1. FeAl3Ba2O8 (P3): revTPSS maximum site-projected spin moment 3.877 Bohr magnetons
2. MnLiI4 (P2/m): HSEsol maximum site-projected spin moment 4.267 Bohr magnetons
3. C4H12Br4FeP (F-43m): TASK maximum site-projected spin moment 3.990 Bohr magnetons
4. 1T-Gd2CCl2: rVV10 maximum site-projected spin moment 6.930 Bohr magnetons
5. CoSr2N2O8 (C2/m): HLE16 maximum site-projected spin moment 2.530 Bohr magnetons
6. C10H2CuF12O4 (P-1), at 2 GPa: HSE06+D3(BJ) maximum site-projected spin moment 0.718 Bohr magnetons
7. CrCdF6 (R-3): HLE16 maximum site-projected spin moment 2.388 Bohr magnetons
8. super-tetragonal FeBiO3: DSH maximum site-projected spin moment 4.301 Bohr magnetons; vs measured: FeBiO3 (rhombohedrally distorted perovskite, R3c): ordered moment 4.11 μB (single crystal, for Fe)
9. MnNiV2O7 (C2), -3% uniaxial strain along [001]: r2SCAN+rVV10 (remark: not the ground state) maximum site-projected spin moment 4.165 Bohr magnetons
10. MnPbLi2Cl6 (P-1), parallel spin alignment: CAM-B3LYP maximum site-projected spin moment 4.537 Bohr magnetons
11. VScNO (P4/mmm): HSE06 hybrid DFT maximum site-projected spin moment 2.449 Bohr magnetons
12. Mn3MoO6 (R-3): LDA+SOC maximum site-projected spin moment 4.207 Bohr magnetons, maximum on-site orbital magnetic moment (absolute value) 0.018 Bohr magnetons
13. CuGe2O5 (P-1): HSE06 hybrid DFT maximum site-projected spin moment 0.759 Bohr magnetons
14. SnHfFeLiO6 (R3), at the lattice parameters of LiFeHfTiO6: DFT (PBEsol) maximum site-projected spin moment 3.980 Bohr magnetons
15. C10H12Cl2CuN4O2 (P-1): r2SCAN meta-GGA maximum site-projected spin moment 0.600 Bohr magnetons
16. hexagonal Gd2O3 (P-3m1), applied [11-20]–[1-100] shear of +3.6%: PBEsol+SOC maximum site-projected spin moment 6.736 Bohr magnetons, maximum on-site orbital magnetic moment (absolute value) 0.016 Bohr magnetons
17. FeKO6Cl (P312), 5 GPa: PBEsol+SOC maximum site-projected spin moment 1.606 Bohr magnetons, maximum on-site orbital magnetic moment (absolute value) 0.003 Bohr magnetons
18. FrCrF6 (R-3m), spins alternating (0001) planes: HSE06 hybrid DFT maximum site-projected spin moment 1.038 Bohr magnetons
19. HMnOI (Cmc21): HSE06 hybrid DFT maximum site-projected spin moment 4.581 Bohr magnetons
20. Mn6Te5S (R3), -0.8% [11-20] uniaxial strain: DFT (PBEsol) maximum site-projected spin moment 3.711 Bohr magnetons, elastic strain energy 0.245 meV per atom, longitudinal stress in uniaxial tension (+) or compression (−) -0.492 GPa
21. C12H11Cl3CoN6 (P-1), 2 GPa: r2SCAN+SOC maximum site-projected spin moment 2.552 Bohr magnetons, maximum on-site orbital magnetic moment (absolute value) 0.089 Bohr magnetons
22. Al3Pu (Pm-3m), (001) in-plane biaxial strain of +4.5%: HSE06 hybrid DFT (remark: doubtful: the result may have an error that comes from the set-up or the analysis) maximum site-projected spin moment 4.762 Bohr magnetons
23. C20H16Br4FeS8Se8 (P-1), (010) in-plane biaxial strain of -0.8%: HSE06+D3(BJ) maximum site-projected spin moment 4.000 Bohr magnetons
24. NiK2Cl5 (I4mm): mTASK maximum site-projected spin moment 0.917 Bohr magnetons
25. PtCo2 (Cmcm), parallel spin alignment: r2SCAN meta-GGA maximum site-projected spin moment 2.084 Bohr magnetons
26. double perovskite ReCoSr2O6: LAK (remark: doubtful) maximum site-projected spin moment 2.747 Bohr magnetons
27. W2MnMgO8 (P2), ↑↑↓ spin order: HSE06 hybrid DFT maximum site-projected spin moment 4.512 Bohr magnetons, ΔE vs. the calculation with initially parallel spins -4.221 meV per Mn atom
28. VLuNO (P4/mmm), +4.5% biaxial strain in (001), no Poisson relaxation: HSE06 hybrid DFT maximum site-projected spin moment 2.541 Bohr magnetons, elastic strain energy 60.30 meV per atom, ⟨σ_∥⟩ (tension positive) 15.76 GPa
29. FeOsBaO6 (P-31m): HSE06 hybrid DFT maximum site-projected spin moment 2.824 Bohr magnetons
30. MnLiTl2H6 (P-3m1): HSE12s maximum site-projected spin moment 1.802 Bohr magnetons
31. IrMnHfGe (F-43m), at the lattice parameters of TiMnIrGe: DFT-LDA maximum site-projected spin moment 0.000 Bohr magnetons, ν_VRH 0.346, polycrystalline longitudinal elastic wave velocity v_l 5.721 km/s, shear sound speed (polycrystalline) 2.778 km/s, elastic-constant Debye temperature T_D 397.4 K
32. CuPd2Fe (I4/mmm), ↑↓↑↓ spin order: HSE06 hybrid DFT maximum site-projected spin moment 3.562 Bohr magnetons, total energy with respect to the ferromagnetically initialised state 99.31 meV per Fe atom